At the HSE06 level, MnO2 in R-3m shows a calculated energy band gap of 3.32 eV. Measurements on MnO2 (β) find a band gap of 0.26 eV (thermal gap from intrinsic conduction, intrinsic conductivity vs temperature).
At the r2SCAN level, Co8Ir in I4/mmm shows a calculated energy band gap of 0.00 eV.
According to HSE06, Ba2AuP3 in Fmmm has a calculated energy band gap of 0.00 eV.
At the r2SCAN level, NbW4 in C2/m shows a calculated energy band gap of 0.00 eV.
At the HSE06 level, Ba2SnSbS5 in Cmc2_1 shows a calculated energy band gap of 0.00 eV.
At the HSE06 level, Ta2TeSe2 in P2_1/m shows a calculated energy band gap of 0.00 eV.
According to r2SCAN, NbAsTe in Immm has a calculated energy band gap of 0.00 eV.
According to HSE06, Cs2LiAl3F12 in R-3m has a calculated energy band gap of 9.62 eV.
According to HSE06, Cs3LiPa2Se6 in C2/m has a calculated energy band gap of 2.23 eV.
According to HSE06, V5O12 in C2 has a calculated energy band gap of 2.00 eV.
According to HSE06, FrIF2 in R-3m has a calculated energy band gap of 3.93 eV.
At the HSE06 level, SrGdCrO4 in I4mm shows a calculated energy band gap of 4.07 eV.
According to HSE06, NaLiAl4Si2O10(OH)2 in C2 has a calculated energy band gap of 7.24 eV.
At the HSE06 level, Ba2InMoO6 in R-3m shows a calculated energy band gap of 1.49 eV.
At the HSE06 level, AgAuSe4 in P2_1/m shows a calculated energy band gap of 0.41 eV.
According to HSE06, NbO2F in P-1 has a calculated energy band gap of 2.84 eV. In experiments on NbO2F (alloy, Pm-3m), the band gap is 3.1 eV (diffuse reflectance).
According to GW (G0W0@r²SCAN), ScAlSe3 in Ama2 has a calculated energy band gap of 3.10 eV.
According to HSE06, Rh4Pd2In2C in P4/mmm has a calculated energy band gap of 0.00 eV.
According to r2SCAN, CrRuIr6 in P4/mmm has a calculated energy band gap of 0.00 eV.
According to r2SCAN, Ba4Sc3UO12 in Im-3m has a calculated energy band gap of 0.00 eV.
According to HSE06, Ag2BiSbSe4 in I-4m2 has a calculated energy band gap of 0.00 eV.
According to HSE06, (N2H5)(BF4) in C2/c has a calculated energy band gap of 8.29 eV.
At the HSE06 level, GaVF3 in Pm-3m shows a calculated energy band gap of 1.82 eV.
According to HSE06, Cs2TlCu2Cl6 in C2/m has a calculated energy band gap of 0.14 eV.
According to HSE06, PbMg3Cl8 in R-3m has a calculated energy band gap of 4.82 eV.
At the HSE06 level, K3CaPu2O9 in P-3m1 shows a calculated energy band gap of 2.34 eV.
According to HSE06, C14H24Cu2O22 in P-1 has a calculated energy band gap of 4.42 eV.
According to HSE06, HfGeVO6 in P4_2nm has a calculated energy band gap of 3.18 eV.
At the HSE06 level, AgCO2 in P2_1/c shows a calculated energy band gap of 4.02 eV.
According to HSE06, ordered ZnTe0.5Se0.5 in R3m has a calculated energy band gap of 1.55 eV. In experiments on ZnTe0.5Se0.5 (alloy, F-43m), the band gap is 2.12 eV.
According to r2SCAN, Ca4Ag3Au in Pmm2 has a calculated energy band gap of 0.00 eV.
At the HSE06 level, AgCu3Ni4O12 in Im-3 shows a calculated energy band gap of 0.00 eV.